{"compound": "lithium orthoniobate", "space_group": "I4/mmm", "method": "r2SCAN", "average volume per atom [Å³/atom]": 9, "observed": "Li3NbO4 (C2/m): volume 9.39 Å³/atom (20 K, diffraction)"}
{"compound": "Zr3S4Te2", "space_group": "P-3m1", "system": "biaxially strained by +1% in the (0001) plane", "method": "r²SCAN+rVV10", "average volume per atom [Å³/atom]": 26}
{"compound": "YK2SbTe4", "space_group": "P2/m", "method": "PET-OMat-S (machine-learned potential)", "average volume per atom [Å³/atom]": 36}
{"compound": "TaVPd2Al2", "space_group": "P-4m2", "method": "vdW-DF3-opt2", "average volume per atom [Å³/atom]": 17}
{"compound": "lead diselenide", "space_group": "P4_2/mnm", "method": "LDA", "average volume per atom [Å³/atom]": 30}
{"compound": "Pb4SeS2Te", "space_group": "C2/m", "method": "LDA", "average volume per atom [Å³/atom]": 27}
{"compound": "Mg2Y3Zn", "space_group": "P-3m1", "method": "r²SCAN-L", "average volume per atom [Å³/atom]": 25}
{"compound": "Ca3Sr3GeO8", "space_group": "C2/m", "system": "biaxially strained by +3% in the (001) plane", "method": "rigid-ion Morse (force field)", "average volume per atom [Å³/atom]": 16}
{"compound": "Ti3Cu4Ga2 intermetallic", "space_group": "P-62m", "method": "r²SCAN+SOC", "average volume per atom [Å³/atom]": 14}
{"compound": "HfSiC2", "space_group": "P3m1", "system": "+1% uniaxial strain along [0001]", "method": "PET-OMAD-S+D3(BJ) (machine-learned potential)", "average volume per atom [Å³/atom]": 13}
{"compound": "Al2GaAs2Sb", "space_group": "I-4m2", "method": "PBEsol", "average volume per atom [Å³/atom]": 25}
{"compound": "rubidium telluride RbTe", "space_group": "Pbam", "method": "PBEsol", "average volume per atom [Å³/atom]": 38}
{"compound": "zinc yttrium scandium nitride ZnY2ScN", "space_group": "P4/mmm", "method": "optB86b-vdW", "average volume per atom [Å³/atom]": 20}
{"compound": "AlB2N3", "space_group": "Imm2", "method": "MS0", "average volume per atom [Å³/atom]": 7}
{"compound": "Ba2Au intermetallic", "space_group": "P-3m1", "method": "MS0", "average volume per atom [Å³/atom]": 51}
{"compound": "MoAg2Cu intermetallic", "space_group": "I4/mmm", "method": "PBEsol", "average volume per atom [Å³/atom]": 15}
{"compound": "zirconium copper silicide ZrCuSi", "space_group": "P-6m2", "method": "PBEsol", "average volume per atom [Å³/atom]": 15}
{"compound": "yttrium gallium nitride YGaN2", "space_group": "P-4m2", "method": "r2SCAN", "average volume per atom [Å³/atom]": 15}
{"compound": "BAl6Sb3As4", "space_group": "C2/m", "method": "PET-MAD-S 1.6 (machine-learned potential)", "average volume per atom [Å³/atom]": 20}
{"compound": "SrCaAu2Ga2 intermetallic", "space_group": "P-3m1", "method": "SevenNet-0 (machine-learned potential)", "average volume per atom [Å³/atom]": 24}
{"compound": "InBNP", "space_group": "R3m", "system": "external pressure of 15 GPa", "method": "WC", "average volume per atom [Å³/atom]": 13}
{"compound": "GaKGeSe2S2", "space_group": "C2", "method": "PBEsol+D3(BJ)", "average volume per atom [Å³/atom]": 26}
{"compound": "CdAg2GeSeTe3", "space_group": "Cm", "system": "[100] axis strained uniaxially by +2%", "method": "HSE06", "average volume per atom [Å³/atom]": 31}
{"compound": "calcium ruthenium rhodium phosphide CaRuRhP2", "space_group": "I-4m2", "method": "HSE06", "average volume per atom [Å³/atom]": 16}
{"compound": "magnesium lanthanum hafnium oxide MgLa2HfO6", "space_group": "R-3", "method": "HSEsol", "average volume per atom [Å³/atom]": 13}
{"compound": "SrMg2Ag3 intermetallic", "space_group": "P6/mmm", "method": "WC", "average volume per atom [Å³/atom]": 22}
{"compound": "Al6TeSe5", "space_group": "C2/m", "method": "LDA", "average volume per atom [Å³/atom]": 20}
{"compound": "In4AlP4As", "space_group": "Imm2", "system": "+3% biaxial strain in the (010) plane", "method": "r²SCAN+D3(BJ)", "average volume per atom [Å³/atom]": 26}
{"compound": "LaAgSb", "space_group": "P-6m2", "method": "HSE06", "average volume per atom [Å³/atom]": 27}
{"compound": "WTa2S2Se4", "space_group": "Cm", "method": "rVV10", "average volume per atom [Å³/atom]": 21}
{"compound": "V2CdZnCu2O8", "space_group": "C2/m", "system": "biaxially strained by +4.5% in the (001) plane", "method": "r²SCAN+D3(BJ)-ATM", "average volume per atom [Å³/atom]": 12}
{"compound": "titanium zirconium molybdenum silicide TiZrMo2Si2", "space_group": "I4mm", "method": "PBEsol", "average volume per atom [Å³/atom]": 16}